* rhombohedral O3Te (R-3c), -2% biaxial strain in the (0001) plane: SOGGA11-X computed E_gap 5.3 eV [experiment: unstrained O3Te (VF3-type rhombohedral (phase I, beta-O3Te), R-3c): band gap = 3.25 eV (powder)]
* orthorhombic ordered Mg0.75Zn0.25O (Pmm2): PBEsol+D3(BJ) computed E_gap 1.8 eV
* tetragonal GaNaO4Sn (I-4): DD-PBE0 computed E_gap 5.3 eV
* tetragonal ordered Hf0.5Ti0.5Sn (P4/mmm): DFT-LDA computed E_gap 0.0 eV
* A15 Cr3Si, -1% biaxial strain in the (111) plane: HSE06 hybrid DFT computed E_gap 0.0 eV [experiment: unstrained Cr3Si (A15, Pm-3n): band gap = 0 eV (metallic, no gap)]
* 3R-S2W (R3m), +4.5% shear strain between [1-100] and [11-20]: DD-PBE0 computed E_gap 1.4 eV [experiment: unstrained S2W (3R, R3m): optical gap = 2.07 eV]
* ZnSnP2 (P-4m2): HSE06 hybrid DFT computed E_gap 1.3 eV [experiment: ZnSnP2 (chalcopyrite, I-42d): band gap = 1.66 eV (at Γ)]
* trigonal In6NP3Sb2 (P3m1): HSE06 hybrid DFT computed E_gap 0.0 eV
* hexagonal AlC4RuZr6 (P-6m2): r2SCAN meta-GGA computed E_gap 0.0 eV
* monoclinic Ag2Se3Si (P2_1/c): HSE06 hybrid DFT computed E_gap 1.7 eV
* monoclinic AuCaO2 (C2/m): HSE06 hybrid DFT computed E_gap 2.2 eV
* trigonal ordered Mg0.25Cd0.75Se0.75Te0.25 (P3m1): v2-sregTM computed E_gap 0.6 eV
* orthorhombic ordered SrZn2In0.5Ga0.5Ge (Amm2), on the lattice of Sr2Zn4AlGaGe2: r2SCAN meta-GGA computed E_gap 0.0 eV
* Cd5S4Se (Cm): M08-HX computed E_gap 4.0 eV
* tetragonal BeS (P4_2/mnm): HLE16 computed E_gap 4.7 eV [experiment: BeS (F-43m): band gap = 5.5 eV]
* monoclinic CrCuTe4 (P2/m), +3% biaxial strain in the (100) plane: HSE06 hybrid DFT computed E_gap 0.0 eV